BaIn2SiSe2S4 [P31]
functional: HSE06+D3
average volume per atom: 25.1 Å3/atom

KZr8Ge8Sb4Te4 [Cmmm]
functional: r2SCAN+rVV10
average volume per atom: 23.7 Å3/atom

Ag [C2/m]
functional: PBEsol
average volume per atom: 18.1 Å3/atom
experiment: Ag (Fm-3m): volume 17.05 Å³/atom (293 K, diffraction)

Pt3Ag2Au4 [Cm]
functional: r2SCAN+rVV10
average volume per atom: 16.4 Å3/atom

SrLaCuTe3 [Pnma]
functional: r2SCAN
average volume per atom: 32.3 Å3/atom

CaRh5In4 [C2/m]
functional: PBEsol
average volume per atom: 16.6 Å3/atom

CaIr2B2 [Fddd]
functional: r2SCAN+rVV10
average volume per atom: 14.6 Å3/atom
experiment: volume 14.59 Å³/atom (diffraction)

hexagonal La2O2S
functional: r2SCAN
average volume per atom: 19.8 Å3/atom
experiment: volume 19.70 Å³/atom (diffraction)

KNaGa2O4 [I-4]
functional: HSE06
average volume per atom: 14.2 Å3/atom

TlSmS2 [R-3m]
functional: r2SCAN+rVV10
average volume per atom: 26.8 Å3/atom

H-type La2Si2O7 [P-1]
functional: r2SCAN
average volume per atom: 13.2 Å3/atom
experiment: volume 13.17 Å³/atom (diffraction)

NiSeO3 [Pnma]
functional: r2SCAN+U
average volume per atom: 11.0 Å3/atom

InCrNbO7 [P-1]
functional: r2SCAN+rVV10
average volume per atom: 15.8 Å3/atom

BaLaPd2 [Pmn21]
functional: r2SCAN
average volume per atom: 28.1 Å3/atom

NaTb2Mg2Nb3B12 [P-6m2]
functional: r2SCAN+rVV10
average volume per atom: 11.5 Å3/atom

TaGa2Al [I-4m2]
functional: r2SCAN+rVV10
average volume per atom: 15.4 Å3/atom